First-principles data

DFT (PBEsol) gives cobalt monoaluminide (CoAl) (R-3m, rhombohedral) a V/N of 12 Å3/atom.
PET-OMat-S (machine-learned potential) predicts that Hf5WMo2N8 (Pm, monoclinic) has a V/N of 11 Å3/atom.
PBEsol+D3(BJ) gives ZnCdC2O6 (R-3) a V/N of 10 Å3/atom.
PET-OMat-S (machine-learned potential) gives AlSb (F-43m) a V/N of 30 Å3/atom. In the lab, AlSb (F-43m) shows a volume of 28.86 Å³/atom (diffraction).
DFT (PBE) gives RuCuAl4 (I422) a V/N of 15 Å3/atom.
DFT (PBE) predicts that monoclinic gallia has a V/N of 11 Å3/atom. Experiment gives Ga2O3 (C2/m) a volume of 10.44 Å³/atom (273 K, diffraction).
DFT (r2SCAN) predicts that ordered Sn0.25Si0.25Ge0.5O2 (C2, monoclinic) has a V/N of 15 Å3/atom.
PBE+D3(BJ) gives GeAsSe (Pnna, orthorhombic) a V/N of 25 Å3/atom. As measured, it has a volume of 24.94 Å³/atom (diffraction).